crystal	symmetry	system	functional	remark	result	measured
Ca4Bi2O9	P-3c1	-	r²SCAN+rVV10	-	V/N 14.3 Å3/atom	-
PbTi3O7	P2_1/m	gap: G0W0, wavelength: 532, pitch: 239, height: 266	r²SCAN with the gap of G0W0 from r²SCAN, with independent particles	-	n (film, λ = 532 nm) 2.36; k (film, λ = 532 nm) 0.00	-
Hf2CN	R-3m	-	r²SCAN, for the best-conducting or the mean polarisation	above a zero of ε1 at 2.31 eV that is too damped to count	lowest plasmon energy for the most conductive or the average polarisation 22.18 eV	-
Li3Sc5S8	R-3m	-	r²SCAN with the coupling to phonons	-	electronic specific heat coefficient γ calculated with r2SCAN 11.59 mJ/(mol K²)	-
Li2PdO3	C2/m	-	DFT-HSE06	-	calculated smallest direct gap 3.52 eV; calculated Eg^SOC 3.30 eV; density ρ 5.22 g/cc; energy above the convex hull of competing phases -70 meV atom⁻¹	band gap = 2.29 eV (UV-vis diffuse reflectance)
SrLaMnNbO6	P2_1	-	DFT-r2SCAN	-	density ρ 5.93 g/cc; energy above the convex hull of competing phases -25 meV atom⁻¹; cohesive energy per atom 6.35 eV/atom	-
Zn2GeSe4	I-42m	-	DFT-r2SCAN	-	ε∞ (polaron model input) 6.72; static dielectric constant ε0 in the Fröhlich polaron model 9.5	-
Fe2CuGe2	Pmma	-	DFT-r2SCAN	-	shear modulus of elasticity 73 GPa; Young modulus 181 GPa	-
LaIr2Ge2	P4/nmm	-	phonons alone in r²SCAN, at 300 K	-	r2SCAN electron mean free path at 300 K 3.5 nm	-
SrPd5Ge2	Immm	-	DFT-r2SCAN	-	V/N 17.9 Å3/atom	-
Ce2ThO6	Immm	-	DD-r²SCANH with spin-orbit coupling	-	calculated E_gap 3.48 eV	-
kyawthuite (BiSbO4)	-	temperature: 300, mass of: Bi, mass: 121.8	Boltzmann equation in r²SCAN, with Bi's mass set to 121.8	-	average lattice thermal conductivity at 300 K (BTE, r2SCAN) with the atomic mass of one element changed 8.60 W/(m K); largest eigenvalue of κ_lat (r2SCAN, phonon BTE, T = 300 K, one element's mass altered) 11.64 W/(m K); smallest principal component of the lattice thermal conductivity tensor at 300 K from the Boltzmann transport equation with r²SCAN and a modified mass for one element 6.45 W/(m K); r2SCAN-BTE phonon thermal conductivity anisotropy factor (highest/lowest direction) at 300 K after changing the atomic mass of one element 1.80; isotopically pure average lattice thermal conductivity at 300 K (r2SCAN, BTE, one element's mass changed) 8.61 W/(m K); r²SCAN BTE mode-averaged phonon linewidth normalized by frequency at 300 K with mass substitution on one element 1.42 %	-
TmCoSi2	Cmcm	-	DFT-r2SCAN	-	average interband ε2 from 800 to 2500 nm 24.1; ⟨σ_abs⟩/V over the 700–1350 nm band for a small sphere in H₂O 7.7 μm² per μm³; ⟨σ_abs⟩/V over the 400–700 nm band for a small sphere in H₂O 17.0 μm² per μm³	-
double perovskite Ba2NiMoO6	Fm-3m	-	r²SCAN+U	-	r2SCAN+U BTE phonon MFP at 50% thermal conductivity accumulation at 300 K 32.1 nm; four-phonon contribution to the total scattering rate of heat-carrying phonons at 300 K (BTE, r2SCAN+U) 6.9 %; increase in κL for isotopically pure versus natural material at 300 K in r2SCAN+U 1.61 %	-
Mn24Al5	I-43m	-	DFT-r2SCAN	-	magnetic moment 0.00 μ_B/atom	-
HfTeO5	C2/c	-	DFT-HSE06	-	V/N 12.4 Å3/atom	-
BaHfN2	P4/nmm	-	DFT-r2SCAN	-	calculated E_gap 1.67 eV	band gap = 2.17 eV (polycrystal, optical absorption edge)
(013) La4O4S3 surface	Amm2	-	r²SCAN+rVV10	-	surface energy γ 0.92 J m⁻²	-
Sc3AlN	Pm-3m	-	DFT-r2SCAN	-	density ρ 3.42 g/cc; energy above the convex hull of competing phases -81 meV atom⁻¹; cohesive energy per atom 5.29 eV/atom; DOS at the Fermi level 0.48 per eV per atom	-
Bi4O7	P-1	-	DFT-HSE06	-	magnetic moment 0.00 μ_B/atom	-
β-MgMoO4	-	-	G0W0 with the Bethe-Salpeter equation (from r²SCAN)	-	calculated G0W0+BSE optical gap 4.19 eV; lowest direct excitonic transition energy from G₀W₀ and the Bethe–Salpeter equation 4.24 eV; calculated binding energy of the exciton associated with the optical gap 2.31 eV	band gap = 4.97 eV (single crystal, optical absorption edge)
Sr2La2O5	Cmcm	-	DFT-HSE06	-	V/N 17.4 Å3/atom	-
PbCu2O2	C2/c	-	DFT-HSE06	-	calculated smallest direct gap 1.72 eV	band gap = 1.7 eV (powder, optical measurement)
Er6Ni2Sn	Immm	-	DFT-r2SCAN	-	density ρ 9.38 g/cc; energy above the convex hull of competing phases 32 meV atom⁻¹; DOS at the Fermi level 0.77 per eV per atom	-